First-principles data

With DFT-PBE, we obtain for Pb on the Ba site in tetragonal barium tungsten oxide (1 in 4) a substitution energy of 4.46 eV.
With DFT-PBEsol, we obtain for In substituting for Si (site 5 of 5) in SnSi5C6 (P3m1) (1 in 15) a theoretical widest gap near the Fermi level of 1.207 eV and a theoretical gap between filled and empty levels of 0.000 eV.
Calculations on a neutral interstitial Cu atom in AgTaS3 (Cmcm, #63) (30-atom cell) with DFT-PBE (remark: doubtful) yield a density of states within about 0.4 eV of the Fermi level of 0.128 states/eV per atom.
With PBE+D3(BJ), we obtain for a nanosheet of Bi2Sb2SeTe5 (Cm, #8) (1 layer) a formation energy of -0.12 eV per atom.
With DFT-PBEsol, we obtain for neutral antisite Ti on the Pb sublattice (site 2 of 5) in Pb5HfTi4O15 (Cm, #8) (25-atom cell, from the pure elements) a formation energy of -1.38 eV.
With DFT-PBEsol, we obtain for Te on the As site (next to 6 Na and 3 Sr) in NaSrAs (P-62m, #189) (1 in 9) a theoretical widest gap near the Fermi level of 0.716 eV and a theoretical gap between filled and empty levels of 0.000 eV.
With HSE03, we obtain for GaAlPSb (P2221) a theoretical band gap of 0.90 eV.
With RPBE, we obtain for the (11-20) surface of Li4Ag2InBi (R3m) (11.6 Å film) a work function of 3.40 eV.
Calculations on a sheet of rucklidgeite (PbBi2Te4) (R-3m) (1 layer) with rev-vdW-DF2 yield a theoretical band gap of 1.03 eV. Experimentally, PbBi2Te4 (R-3m) has a band gap of 0.23 eV (an indirect gap, at 17 K, by angle-resolved photoemission, on a single crystal).
Calculations on AlIn3P2O10 (P1) with HSE06@PBE yield a theoretical band gap of 3.51 eV.
With DFT-PBE, we obtain for HfTa2C3 (001) (I4/mmm, #139) (6.7 Å film) (remark: doubtful) a density of states within about 0.2 eV of the Fermi level of 0.220 states/eV per atom.
With DFT-PBE, we obtain for ordered Mg0.5Zn0.5O (11-20) (R-3m, #166) (4.5 Å film) an electron affinity of 4.11 eV.